Computed values

ZrWO5 (I4mm) was studied in PET-OMat-S (machine-learned potential) (remark: without LO-TO splitting), where its maximum zone-center phonon frequency (no LO-TO splitting) equals 977 cm⁻¹.
Within PBEsol, InSb (-1% biaxial strain in the (111) plane) is found to have a V/N of 34.1 Å3/atom. Experimentally, unstrained InSb (F-43m) has a volume of 33.98 Å³/atom (diffraction).